At the PBE+D3(BJ) level, monoclinic Bi2Sb2Se3STe2 (Pm, monoclinic) shows a calculated bandgap of 0.48 eV. According to AM05, a (11-20)-oriented surface of trigonal InGaAsSb (P3m1, trigonal) (6.4 Å thick film) has a calculated smallest valence-to-conduction band gap at the same k-point of 0.840 eV. According to HSE06@PBE, In substituting for Ga (next to 4 As) in Ga3PAs2 (P63mc) (1 in 18) has a calculated largest eigenvalue gap in the neighborhood of the Fermi level of 1.446 eV and a calculated HOMO-LUMO energy gap ΔE_HL of 1.446 eV. At the DFT (LDA) level, the (110) surface of Nb2TaCN2 (I4mm) (8.8 Å film) (remark: doubtful: it includes the strain energy of another functional's geometry) shows a surface energy of 1.66 J/m². As measured, GeSe (Pnma) has an electron affinity of 4.27 eV (ionisation energy less the band gap). According to rev-vdW-DF2, a two-dimensional crystal of orthorhombic GeSe (3L) has an EA of 3.84 eV. According to rVV10, a two-dimensional crystal of 1T-CrTe2 (P-3m1, trigonal) (3L) has a calculated bandgap of 0.00 eV. Experiment gives GaP (cubic, F-43m) an electron affinity of 3.8 eV. According to DFT-PBE, the (11-20) surface of wurtzite GaP (P63mc) (5.8 Å film) has an EA of 4.52 eV. At the DFT-PBEsol level, a neutral As-on-Cd antisite in tetragonal CdAs2 (I4_122, tetragonal) (24-atom supercell) (remark: doubtful: the moment doesn't fit the electron count, so bands are partly filled on this k-mesh) shows a total magnetic moment per cell of 0.505 μB and a maximum site-projected spin moment of 0.103 μB. According to DFT (r2SCAN), monoclinic InAlO3 (Cm, monoclinic) has a hole eff. mass (directional harmonic avg.) of 2.825 m0. At the DFT-PBEsol level, trigonal Ni2AuIn2 (P3m1, trigonal) shows an E_form of -0.17 eV atom⁻¹. At the DFT-PBE level, a (0 0 1)-oriented surface of rock-salt YS (16.6 Å thick film) shows a work function φ of 2.40 eV. At the DFT-PBEsol level, a neutral missing S atom in rhombohedral MnS (R-3m, rhombohedral) (28-atom supercell) shows an avg. 1NN radial relaxation around the defect (+ outward, − inward) of -0.242 Å and a largest atomic shift in the host crystal of 0.656 Å. According to DFT-PBE, an As-on-P substitution (next to 3 Ta and 3 W) in trigonal TaWMoP3 (P3m1, trigonal) (1 out of 12) has a DOS near E_F (about ±0.4 eV) of 0.422 states/eV per atom. At the DFT (r2SCAN) level, a two-dimensional crystal of monoclinic InTaS2Se2 (Pm, monoclinic) (1L) (remark: doubtful) shows a valence band maximum below the vacuum level of 5.88 eV. Experimentally, ZrO2 (Fm-3m) has a volume of 10.99 Å³/atom (diffraction). According to DFT-PBE, cubic ZrO2 has a volume of 11.2 Å³ per atom. According to PBE+D3(BJ), a two-dimensional crystal of rhombohedral CdGeCl6 (R3, rhombohedral) (2L) (remark: doubtful) has an EA of 5.21 eV. According to PET-MAD-S 1.6 (machine-learned potential), a neutral missing As atom in SC16 GaAs (supercell size: 32 atoms, chemical potential limit: Ga-rich) has a formation energy of 1.90 eV. According to r²SCAN+SOC, a (1 0 0)-oriented surface of α-ThSi2-type LaSi2 (6.4 Å thick film) has a work function φ of 3.51 eV. At the DFT-PBE level, hexagonal Sr2PtAgAs2 (P-6m2, hexagonal) (remark: doubtful: the average over energy may be far from the value at the Fermi level itself, and can even change the other way) shows a DOS near E_F (about ±0.4 eV) of 0.331 states/eV per atom. According to DFT-PBE, a (0 1 0)-oriented surface of orthorhombic ZrP2 (Pnma, orthorhombic) (5.3 Å thick film) has an EA of 4.13 eV. When bulk CdZnSe2 (alloy, F-43m) is measured, the band gap is 2.1 eV (experimental value quoted from Adachi's 2009 compilation). At the HSE06@PBE level, the (11-20) surface of CdZnSe2 (R3m) (16.8 Å film) shows a calculated bandgap of 1.94 eV. At the PET-OMAD-S (machine-learned potential) level, monoclinic Al7InP4As2Sb2 (Cm, monoclinic) shows an E_form of -0.34 eV atom⁻¹. According to DFT-PBE, monoclinic Rb2Cd8AsP5 (P2/m, monoclinic) has an E_form of -0.21 eV atom⁻¹. At the DFT (r2SCAN) level, the (001) surface of YNbO4 (P2/c) (10.6 Å film) shows a valence band maximum below the vacuum level of 7.50 eV. According to DFT-PBE, a (11-20)-oriented surface of trigonal ordered Cd0.5Zn0.5Te (P3m1, trigonal) (8.8 Å thick film) has a calculated bandgap of 1.84 eV. At the PBE0+D3(BJ) level, a (11-20)-oriented surface of trigonal Cd2Zn2S3Te (P3m1, trigonal) (10.1 Å thick film) shows an EA of 3.21 eV. According to DFT-PBEsol, monoclinic Ti2V2GeSi7 (C2, monoclinic) has a DOS near E_F (about ±0.4 eV) of 0.375 states/eV per atom. At the PBE+D3(BJ) level, a two-dimensional crystal of monoclinic ScSbSeTe2 (Cm, monoclinic) (1L) shows an energy of cleavage of 0.43 J/m². According to HSE06@PBE, a two-dimensional crystal of α-GaTe (2L) has an EA of 3.42 eV. According to DFT (LDA), a (1 0 0)-oriented surface of orthorhombic ordered In0.5Al0.5N (Pna2_1, orthorhombic) (8.6 Å thick film) (remark: doubtful: it includes the strain energy of another functional's geometry) has a surface energy of 1.97 J/m². At the DFT-PBEsol level, a neutral Zr-on-Ti antisite (5-fold site) in Pb3ZrTi2O9 (Pm) (30-atom cell, from the pure elements) shows a formation energy of -0.64 eV. According to optB88-vdW, a sheet of PtS2 (P-3m1) (3 layers) has a valence band maximum below the vacuum level of 5.59 eV.